Computed values

Compound & Space group & Case & experiment & Theory & Remark & Result \\
\hline
cubic RuPtAl2 & Fm-3m & substitutional Cu on the Pt site, 1 in every 8 substituted & - & r²SCAN & - & substitution energy 2.10 eV \\
Tl4Al4P4Sb3As & P3m1 & - & - & PBEsol+D3(BJ) & doubtful: it includes the strain energy of another functional's geometry & formation enthalpy 0.08 eV per atom \\
rhombohedral HfZrCN & R3m & substitutional Sn on the Zr site, 1 in every 7 substituted & - & r²SCAN & - & substitution energy 6.12 eV \\
wurtzite gallium antimonide & P63mc & (10-10)-oriented surface, 7.5 Å thin film & GaSb (P63mc): band gap 0.84 eV (nanostructure, monochromated valence EELS onset) & HSE06@PBE & - & calculated bandgap 1.06 eV \\
monoclinic Ni2AuAg & C2/m & (010)-oriented surface, 6.9 Å thin film & - & LDA & doubtful: it includes the strain energy of another functional's geometry & surface energy 1.91 J/m^2 \\
orthorhombic MgSiN2 & Pna21 & (100) surface, 7.9 Å film & - & PBE+D3 & doubtful: it includes the strain energy of another functional's geometry & surface energy 2.35 J/m^2 \\
L12 PdPt3 & - & - & - & PW91 & doubtful: it includes the strain energy of another functional's geometry & formation enthalpy -0.03 eV per atom \\
BiSbSeTe2 & - & neutral Sb-on-Bi antisite defect (next to 3 Se and 3 Te) in a sheet, cell size N_atoms = 20 & - & SCAN & - & calculated largest E_g near the Fermi energy 0.919 eV; calculated E_gap (HOMO-LUMO) 0.919 eV \\
trigonal ordered Hf0.25Zr0.75Se2 & P-3m1 & two-dimensional crystal, 1 ML & - & PBE0@PBE & - & ionization energy 6.34 eV \\
WC-type molybdenum phosphide & - & (11-20)-oriented surface, 9.6 Å thin film & - & PBEsol & - & average nearest-neighbor distance 2.404 Å; distance between the top and bottom atomic planes of the slab 8.278 Å; minimum interatomic distance 2.357 Å \\
tetragonal ordered Al0.5Ga0.5P & P-4m2 & - & - & PET-OMat-S (machine-learned potential) & - & mean atomic volume 20.9 Å³/atom \\
rhombohedral nickel selenide & - & (11-20)-oriented surface, 14.8 Å thin film & - & PBE & - & workfunction 4.89 eV \\